Calculated properties

PBEsol gives pyrochlore Ca2Ta2O7 ((111) biaxial strain, ε = -0.75%) a mean atomic volume of 12.7 Å3/atom. As measured, unstrained Ca2Ta2O7 (Fd-3m) has a volume of 12.67 Å³/atom (diffraction).
PBEsol gives GeSi15 (#38) (+1.5% biaxial strain in (010), no Poisson relaxation) (remark: doubtful) a m_e* of 0.45 m_0.
MACE-MPA-0 (machine-learned potential) gives Nb2TaRe (P2/m) a B_0 of 254 GPa.
r2SCAN gives a two-dimensional crystal of molybdenum sulfide MoS2 (ε = +3% along the shortest lattice translation, zero transverse strain) an IP of 5.98 eV.